When Ca₂BAsN₄ (space group I4̄, tetragonal) is calculated with r²SCAN, the volume is 11.2 Å^3/atom. We ran r²SCAN on the TiPdSn (112̄0) surface (space group P6₃mc, hexagonal) and found that its surface formation energy is 1.72 J/m2. We ran r²SCAN on a (201) slab of Rb₂Mo₃O₁₀ (rubidium trimolybdate) (space group C2/c, monoclinic) and found that its surface formation energy is 0.30 J/m2. When CsRbIn₂O₃ (space group P2₁3, cubic) is calculated with r²SCAN, the magnetization M is 0.00 μB/atom. When CsKZn₂As₂ (space group P3̄m1, trigonal) (wavelength: 630, thickness: 600, diameter: 10, bias: 0.5, gap: HSE06, bands: semilocal) is calculated with AMSET (on r2SCAN's bands), the μ_n (photodiode) is 320.4 cm²/(V s) and the hole drift mobility in the photodiode is 99.6 cm²/(V s). When LaGa₂N₃ (space group Cmc2₁, orthorhombic) is calculated with at 0 K, r2SCAN, the largest linear electro-optic coefficient at constant strain is 5.47 pm/V, the largest clamped electro-optic figure of merit n³r/ε with ε along the field is 3.74 pm/V and the clamped n³r along the optimal direction is 82.4 pm/V. We ran r²SCAN on Cs2BeTiO4 (space group F-43m) and found that its magnetization M is 0.00 μB/atom. When antiperovskite Mn3HgN (space group Pm-3m) is calculated with r²SCAN, the volume is 13.8 Å^3/atom. When LaFe₆Pd₂TlSb₂₄ (space group R3̄, rhombohedral) is calculated with r²SCAN, the bulk modulus K is 92 GPa. When Mo₅Ru₃Al₂ (space group P4/mmm, tetragonal) is calculated with r²SCAN, the bulk modulus K is 250 GPa. When BP (boron phosphide) (space group P6₃mc, hexagonal) is calculated with r2SCAN, harmonic, the lowest Γ-point optical phonon frequency (r2SCAN, negative if imaginary) is 175 cm⁻¹, the largest vibrational wavenumber at the Brillouin-zone centre (r2SCAN, LO shift omitted) is 816 cm⁻¹, the min. cell-doubling phonon freq. (r2SCAN, imaginary as negative) is 106 cm⁻¹, the phonon ω_min (r2SCAN, negative if imaginary, else 0) is 0 cm⁻¹, the ω_max (r2SCAN) is 821 cm⁻¹ and the avg. phonon freq. (DFT, r2SCAN) is 551 cm⁻¹. As measured, BP (zinc blende, F-43m) has a highest zone-centre phonon of 794 cm⁻¹ (300 K, Raman scattering). When MnPdPt2O6 (space group P2/m) is calculated with r2SCAN+U, the theoretical density is 9.47 g/cc and the decomposition energy ΔE_d (compound minus competing phases) is 41 meV/atom. We ran Ziman's formula (on r2SCAN's electron-phonon coupling, with PBEsol's spin-orbit correction) on Ta₃NbC₄ (space group Pm3̄m, cubic) (spin-orbit: if heavy) and found that its r2SCAN phonon-limited temperature coefficient of resistivity α at 300 K with any correction for spin-orbit coupling is 0.391 % per K. We ran HSE on YAgO2 (space group R-3m) and found that its magnetization M is 0.00 μB/atom. We ran r2SCAN+rVV10 on HfTe3 (space group P21/m) and found that its current spin polarization P (majority minus minority) is 0.00 %, its r.m.s. velocity on the Fermi surface is 6.90 10⁵ m/s, its ħω_p (minimum over directions) is 0.79 eV, its ρ × λ is 30.1 10⁻¹⁶ Ω m², its product of bulk resistivity and mean free path along the most favourable axis is 13.7 10⁻¹⁶ Ω m² and its resistivity–mean free path product along the least favorable axis is 320.5 10⁻¹⁶ Ω m². When ScHfC2 (space group R-3m) is calculated with r²SCAN, the theoretical density is 8.13 g/cc, the decomposition energy ΔE_d (compound minus competing phases) is 124 meV/atom, the cohesive energy per atom is 7.12 eV/atom and the DOS at the Fermi level is 0.46 per eV per atom.